Simulation summary

ZrCrN2 in P-6m2 | MACE-MPA-0 (machine-learned potential) | Voigt–Reuss–Hill shear modulus 85.61 GPa | VRH-averaged elastic modulus E 225.1 GPa | C11 315.1 GPa | C12 70.96 GPa | C13 140.3 GPa | C33 616.8 GPa
Li in Fm-3m | PET-OMat-S (machine-learned potential) | Voigt–Reuss–Hill shear modulus 6.27 GPa | VRH-averaged elastic modulus E 16.54 GPa | structural energy difference ΔE relative to the bcc phase -1.23 meV per atom | νH 0.320 [experiment: Li (Im-3m): shear modulus 4.4 GPa (Voigt-Reuss-Hill average of measured elastic constants); Li (bcc, Im-3m): Poisson's ratio 0.362 (298 K, annealed); Li (β (bcc, A2), Im-3m): Young's modulus 11.4 GPa]
AuAl2 in Fm-3m, on the lattice of AuGa2 | MACE-MPA-0 (machine-learned potential) | Voigt–Reuss–Hill shear modulus 40.79 GPa | VRH-averaged elastic modulus E 102.0 GPa | C11 110.6 GPa | C12 46.89 GPa | C44 48.12 GPa
Ba2ZrHfO6 in P4/mmm | PBE | Voigt–Reuss–Hill shear modulus 97.30 GPa | VRH-averaged elastic modulus E 241.2 GPa | C11 301.6 GPa | C12 80.66 GPa | C13 80.64 GPa
TiSiO4 (titanium orthosilicate) in Cc | rigid-ion Morse (force field) | Voigt–Reuss–Hill shear modulus 34.41 GPa | VRH-averaged elastic modulus E 93.38 GPa | ω_max(Γ) of the simulation cell 1058 1/cm | νH 0.357 | aggregate compressional wave velocity VP 8.934 km/s | isotropic aggregate VS 4.217 km/s
CoNiTi2O6 in R3 | MACE-MPA-0 (machine-learned potential) | Voigt–Reuss–Hill shear modulus 72.37 GPa | VRH-averaged elastic modulus E 191.4 GPa | C11 305.4 GPa | C12 152.0 GPa | C13 112.9 GPa | C33 260.4 GPa
Fe5Pd in P-3m1 | EAM (force field) | Voigt–Reuss–Hill shear modulus 40.51 GPa | VRH-averaged elastic modulus E 109.3 GPa | C11 204.3 GPa | C12 90.90 GPa | C13 67.82 GPa | C33 224.7 GPa
CdHgSSe in P3m1 | PET-OMAD-S+D3(BJ) (machine-learned potential) | Voigt–Reuss–Hill shear modulus 11.68 GPa | VRH-averaged elastic modulus E 32.92 GPa | C11 77.94 GPa | C12 56.29 GPa | C13 45.32 GPa | C33 92.23 GPa
CoNiAl4 in R-3m | PET-OMat-S (machine-learned potential) | Voigt–Reuss–Hill shear modulus 42.27 GPa | VRH-averaged elastic modulus E 112.5 GPa | C11 167.0 GPa | C12 83.12 GPa | C13 82.02 GPa | C33 167.0 GPa
NaV4BiO8 in R3m | SevenNet-0 (machine-learned potential) (remark: doubtful: it relaxed to a cell whose proportions differ from the given one's by over 8%) | Voigt–Reuss–Hill shear modulus 19.98 GPa | VRH-averaged elastic modulus E 57.05 GPa | C11 168.1 GPa | C12 115.4 GPa | C13 111.1 GPa | C33 166.6 GPa
PtPbSTe in R3m | MACE-MPA-0 (machine-learned potential) | Voigt–Reuss–Hill shear modulus 9.49 GPa | VRH-averaged elastic modulus E 26.96 GPa | C11 88.87 GPa | C12 40.36 GPa | C13 53.03 GPa | C33 53.52 GPa
SnSi5 in P3m1, on the lattice of GeSi5 | PET-MAD-S 1.6 (machine-learned potential) | Voigt–Reuss–Hill shear modulus 44.72 GPa | VRH-averaged elastic modulus E 118.0 GPa | C11 172.2 GPa | C12 78.66 GPa | C13 69.32 GPa | C33 202.3 GPa
Al2NiCu in Fm-3m | MACE-MPA-0 (machine-learned potential) | Voigt–Reuss–Hill shear modulus 51.07 GPa | VRH-averaged elastic modulus E 137.4 GPa | νH 0.346
MgHgSnGeO6 in R3 | SevenNet-l3i5 (machine-learned potential) | Voigt–Reuss–Hill shear modulus 51.13 GPa | VRH-averaged elastic modulus E 135.2 GPa | C11 265.6 GPa | C12 119.2 GPa | C13 63.48 GPa | C33 169.1 GPa
Zr2Co2BiSb in R3m | PET-OMat-S (machine-learned potential) | Voigt–Reuss–Hill shear modulus 74.70 GPa | VRH-averaged elastic modulus E 184.9 GPa | C11 209.3 GPa | C12 61.88 GPa | C13 77.70 GPa | C33 204.3 GPa
ordered InSb0.5P0.5 in P-4m2 | PBE (remark: doubtful) | Voigt–Reuss–Hill shear modulus 20.71 GPa | VRH-averaged elastic modulus E 54.01 GPa | C11 72.24 GPa | C12 30.44 GPa | C13 34.77 GPa | C33 68.16 GPa
ordered In0.5Sc0.5N in P3m1, cell parameters taken from InAlN2 | PBEsol | Voigt–Reuss–Hill shear modulus 28.32 GPa | VRH-averaged elastic modulus E 81.83 GPa | C11 307.1 GPa | C12 234.2 GPa | C13 213.9 GPa
SrCaAsBr in P4/mmm | PBE (remark: doubtful) | Voigt–Reuss–Hill shear modulus 22.81 GPa | VRH-averaged elastic modulus E 56.46 GPa | νH 0.237 | aggregate compressional wave velocity VP 4.121 km/s | isotropic aggregate VS 2.418 km/s | elastic Debye temperature θD 256.7 K
CdMnS2 in P-3m1 | PBE (remark: not the ground state) | Voigt–Reuss–Hill shear modulus 21.00 GPa | VRH-averaged elastic modulus E 57.70 GPa | C11 109.8 GPa | C12 59.55 GPa | C13 51.50 GPa | C33 142.1 GPa
K2Zn3N2Te in P6/mmm | MACE-MPA-0 (machine-learned potential) | Voigt–Reuss–Hill shear modulus 9.14 GPa | VRH-averaged elastic modulus E 25.36 GPa | C11 74.97 GPa | C12 63.06 GPa | C13 13.11 GPa | C33 45.89 GPa
InGa2P3 in I-4m2 | GFN1-xTB (tight binding) | Voigt–Reuss–Hill shear modulus 35.78 GPa | VRH-averaged elastic modulus E 92.08 GPa | C11 126.0 GPa | C12 32.77 GPa | C13 55.90 GPa | C33 106.0 GPa
1T-hafnium diselenide in P-3m1 | optB88-vdW | Voigt–Reuss–Hill shear modulus 22.83 GPa | VRH-averaged elastic modulus E 56.24 GPa | C11 119.7 GPa | C12 24.88 GPa | C13 9.90 GPa
Ti2CrN3 in C2/c | MACE-MPA-0 (machine-learned potential) | Voigt–Reuss–Hill shear modulus 122.1 GPa | VRH-averaged elastic modulus E 311.8 GPa | ω_max(Γ) of the simulation cell 545.0 1/cm | total energy with respect to the C2/m-ordered phase -15.26 meV per atom | νH 0.277 | aggregate compressional wave velocity VP 8.277 km/s
NbMoB4 in Pmmm | MACE-MPA-0 (machine-learned potential) | Voigt–Reuss–Hill shear modulus 169.2 GPa | VRH-averaged elastic modulus E 419.2 GPa
Al3PAsSb in P3m1 | r2SCAN | Voigt–Reuss–Hill shear modulus 41.57 GPa | VRH-averaged elastic modulus E 104.3 GPa | C11 132.7 GPa | C12 42.04 GPa | C13 35.68 GPa
Ge3S2Te in P-3m1 | LDA | Voigt–Reuss–Hill shear modulus 52.84 GPa | VRH-averaged elastic modulus E 126.1 GPa | C11 135.3 GPa | C12 29.81 GPa | C13 43.80 GPa | C33 111.9 GPa
Ni5Zn4Si in P4/mmm | PET-OMat-S (machine-learned potential) | Voigt–Reuss–Hill shear modulus 56.63 GPa | VRH-averaged elastic modulus E 150.8 GPa | C11 213.0 GPa | C12 102.7 GPa | C13 136.0 GPa | C33 170.0 GPa
TlBiS2 (thallium bismuth sulfide) in P63/mmc | PBEsol | Voigt–Reuss–Hill shear modulus 21.73 GPa | VRH-averaged elastic modulus E 56.51 GPa | C11 75.34 GPa | C12 34.83 GPa | C13 33.77 GPa
ordered Sn0.8Si0.2 in R-3m | PBEsol | Voigt–Reuss–Hill shear modulus 24.16 GPa | VRH-averaged elastic modulus E 61.93 GPa | C11 81.14 GPa | C12 34.38 GPa | C13 25.84 GPa | C33 90.52 GPa
CsPbCl2I in Pmmm | PET-MAD-S 1.6 (machine-learned potential) | Voigt–Reuss–Hill shear modulus 4.94 GPa | VRH-averaged elastic modulus E 13.54 GPa | νH 0.370 | aggregate compressional wave velocity VP 2.353 km/s | isotropic aggregate VS 1.068 km/s | elastic Debye temperature θD 103.8 K
BiSb3Se2Te4 in Pm | PET-MAD-S 1.6+D3(BJ) (machine-learned potential) | Voigt–Reuss–Hill shear modulus 17.20 GPa | VRH-averaged elastic modulus E 43.10 GPa | νH 0.253
Ag2YPS4 in C2/m | PET-OMAD-S (machine-learned potential) | Voigt–Reuss–Hill shear modulus 23.27 GPa | VRH-averaged elastic modulus E 63.42 GPa | νH 0.362 | aggregate compressional wave velocity VP 4.549 km/s | isotropic aggregate VS 2.113 km/s | elastic Debye temperature θD 268.0 K